First-principles data

| Compound | Symmetry | System | Method | Result | measured |
|---|---|---|---|---|---|
| In5S7 | No. 12 | - | MS1 | density of electronic states g(E) within roughly 0.4 eV on either side of the Fermi level 0.142 states/eV per atom | - |
| MnFeSi | No. 189 | Fe-site Al, 11.1% Al-doped | PBEsol+DMFT | largest screened d-shell local moment in the paramagnetic phase 2.828 μ_B; largest unscreened (instantaneous) d-shell local moment 3.138 μ_B | - |
| CoPt2Ni2 | No. 160 | neutral Pt vacancy (next to 3 Ni and 9 Pt), 35-atom supercell, referenced to the pure elements | GGA-PBEsol | formation enthalpy 1.14 eV | - |
| MoRh4 | C2/m | Mn substituting for Mo, 1 in 6 | PET-OMat-S (machine-learned potential) | energy of substitution 0.35 eV | - |
| A15 V3Pd | No. 223 | Pd-site As, site fraction 1/8 | r²SCAN | density of electronic states g(E) within roughly 0.4 eV on either side of the Fermi level 1.111 states/eV per atom | - |
| Pb4SnSe4Te | No. 8 | - | HSE | calculated max. energy gap near E_F 0.666 eV; calculated highest occupied to lowest unoccupied eigenvalue gap 0.666 eV | Pb4SnSe4Te (alloy, Fm-3m): band gap 0.14 eV (300 K, handbook value) |
| MgPtTe | F-43m | neutral Mg-on-Pt antisite, 24-atom cell, from the pure elements | r²SCAN | formation enthalpy 2.71 eV | - |
| MnV3Cr3Ru | No. 47 | - | OFR2 | formation energy from the elements -0.15 eV per atom | - |